Simulation summary

Within r2SCAN+SOC, Al2In2N3P in P3m1 (remark: doubtful: it includes the strain energy of another functional's geometry) is found to have an E_f of -0.55 eV atom⁻¹.

Within vdW-DF3-opt2, Zn2Sc6CS in C2/m is found to have an E_f of -0.75 eV atom⁻¹.

Pt10Sc2SiGe in I4/mmm was studied in DFT-PBEsol, where its E_f equals -0.89 eV atom⁻¹.

Within DFT-PBEsol, SnCuYS3 in Ama2 is found to have an E_f of -1.12 eV atom⁻¹.

Within DFT-HSE06, ZnSrO2 in Pna2_1 (remark: doubtful: it includes the strain energy of another functional's geometry) is found to have an E_f of -2.09 eV atom⁻¹.

In4AuAg5Sb4 in P-1 was studied in DFT-PBEsol, where its E_f equals -0.01 eV atom⁻¹.

Within DFT-HSE06, Al2AgLiSe4 in I-4 is found to have an E_f of -1.01 eV atom⁻¹.

Within DFT-HSE06, Hf3TaSiC in Aem2 is found to have an E_f of -0.44 eV atom⁻¹.

BaMnP2S8 in P-3 was studied in DFT-PBEsol, where its E_f equals -0.67 eV atom⁻¹.

InAlPAs in Cm was studied in DFT-HSE06, where its E_f equals -0.50 eV atom⁻¹.

Sb2S3 in P2_1/m was studied in HSE06+D3(BJ) (remark: doubtful: it includes the strain energy of another functional's geometry), where its E_f equals -0.33 eV atom⁻¹. As measured, Sb2S3 (amorphous) has a formation enthalpy of -147 kJ/mol, or -0.305 eV/atom (298 K).

BaLi2SiSTe2Se in Cm was studied in PET-OMat-S (machine-learned potential), where its E_f equals -1.08 eV atom⁻¹.

Ga2AuPtLa in P4/nmm was studied in PET-OMAD-S (machine-learned potential), where its E_f equals -0.85 eV atom⁻¹.

PtSnTiS6 in R3 was studied in rVV10, where its E_f equals -0.74 eV atom⁻¹.

Rh2Co4Pt in R3m was studied in vdW-DF2 (remark: doubtful: it includes the strain energy of another functional's geometry), where its E_f equals 0.19 eV atom⁻¹.

Al2Zr3 in P4_2/mnm was studied in DFT-HSE06 (remark: doubtful: it includes the strain energy of another functional's geometry), where its E_f equals -0.46 eV atom⁻¹. Measurements on it find a formation enthalpy of -245 kJ/mol (tetragonal Al2Zr3 type (tP20), 298 K, solution calorimetry in liquid Al).